formula & method & remark & total magnetic moment per atom [μB per atom] & expt. \\
\hline
olivine LiFePO₄ & BEEF-vdW & in its own antiferromagnetic order & 0.00 & saturation moment per atom = 0.6286 μB (orthorhombic olivine, single crystal, in a saturating field, 5 K, pulsed-field magnetization) \\